{"compound": "Y2Zn2AsSbO2", "space_group": "P4mm", "method": "PBEsol", "volume [Å³/atom]": 17.8}
{"compound": "Al2NP", "space_group": "Pmn21", "system": "+1% biaxial strain in the (001) plane", "method": "PET-MAD-S 1.6 (machine-learned potential)", "volume [Å³/atom]": 14.8}
{"compound": "HfAgZn", "space_group": "P-6m2", "method": "MS0", "density of states within about 0.2 eV of the Fermi level [states/eV per atom]": 0.491, "mean Fermi velocity [10⁵ m/s]": 5.318}
{"compound": "CaAuAs", "space_group": "I41md", "method": "PBEsol+D3(BJ)", "remark": "doubtful: it includes the strain energy of another functional's geometry", "energy of formation [eV/atom]": -0.80}
{"compound": "MgAgZn", "space_group": "P-6m2", "method": "HSE06", "elastic Debye temperature [K]": 292.4}
{"compound": "sodium lanthanum oxide", "space_group": "R3m", "method": "PET-MAD-S 1.6 (machine-learned potential)", "remark": "without LO-TO splitting", "top optical phonon [cm-1]": 409}
{"compound": "CdNS3", "space_group": "R-3", "method": "r2SCAN+D3(BJ)", "density [g/cm³]": 4.061, "mean distance to the nearest neighbour [Å]": 1.884, "lattice constant a [Å]": 5.795, "lattice constant c [Å]": 18.78, "mean distance from S to its nearest neighbour [Å]": 1.700}
{"compound": "silver aluminium sulfide", "space_group": "C2", "method": "HSE06", "remark": "doubtful: it includes the strain energy of another functional's geometry", "energy of formation [eV/atom]": -0.80}
{"compound": "Mo2Nb2CN3", "space_group": "Pmm2", "method": "PET-OMat-S (machine-learned potential)", "lowest optical phonon at the zone centre (negative if imaginary) [cm⁻¹]": 143.2}
{"compound": "ordered Cd0.5Hg0.5C2N2Se1.5S0.5", "space_group": "P1", "method": "PBEsol", "transverse speed of sound in a polycrystal [km/s]": 0.862, "elastic Debye temperature [K]": 100.6}
{"compound": "Na2PtI2Br4", "space_group": "P-1", "method": "LDA", "hole mass (harmonic mean over directions) [m_e]": 0.677, "energy of mixing from Na2PtI6 and Na2PtBr6 in the R-3 structure [meV/atom]": 5.979, "highest zone-centre vibration of the computed cell [cm⁻¹]": 233.4}
{"compound": "CsKAgSb", "space_group": "P21/m", "method": "rev-vdW-DF2", "energy of formation [eV/atom]": -0.41}
{"compound": "TiAl3-type VPt3", "system": "+1% equibiaxial strain in (100)", "method": "LDA", "net moment [μB/atom]": 0.09, "measured": "unstrained VPt3 (I4/mmm): saturation moment per atom = 0.025 μB (4.2 K, high-field magnetization to 150 kOe)"}
{"compound": "Bi3O4Br", "space_group": "P4/mmm", "method": "CAM-B3LYP", "calculated smallest direct gap [eV]": 5.419}
{"compound": "titanite-type CaGe2O5", "space_group": "C2/c", "method": "PBEsol", "energy of formation [eV/atom]": -2.17}
{"compound": "NiZrO3", "space_group": "R-3", "method": "r2SCAN", "remark": "doubtful: two programs disagree under PBEsol", "hole mass (harmonic mean over directions) [m_e]": 1.816}
{"compound": "27R-SiC", "space_group": "R3m", "system": "+2% uniaxial strain along [0001]", "method": "PBEsol", "static permittivity": 10.7, "measured": "unstrained SiC (3C and 6H): static permittivity = 9.7"}
{"compound": "CsRbNa2TiTe4", "space_group": "P2", "method": "PBEsol", "remark": "doubtful", "mean electronic relative permittivity": 4.720, "long-wavelength refractive index (mean over directions)": 2.172}
{"compound": "MgBiS2I", "space_group": "C2/m", "method": "r2SCAN", "hole mass (harmonic mean over directions) [m_e]": 0.807, "highest zone-centre vibration of the computed cell [cm⁻¹]": 312.9}
{"compound": "ordered In0.75Al0.25P0.75Sb0.25", "space_group": "Pmm2", "method": "PBEsol", "calculated smallest direct gap [eV]": 0.460}
{"compound": "KLu2FeO6", "space_group": "R-3", "method": "PBEsol+SOC", "net moment [μB/atom]": 0.30}
{"compound": "RbCdYBr6", "space_group": "P312", "method": "r2SCAN-L", "energy of formation [eV/atom]": -1.81}
{"compound": "ZrNbP", "space_group": "I4/mmm", "method": "PBEsol", "volume [Å³/atom]": 16.8, "measured": "ZrNbP (Pnma): volume = 17.08 Å³/atom (diffraction)"}
{"compound": "TiV3C2", "space_group": "P3m1", "method": "r2SCAN", "resistivity times mean free path, ρλ (along c) [10⁻¹⁶ Ω m²]": 14.37}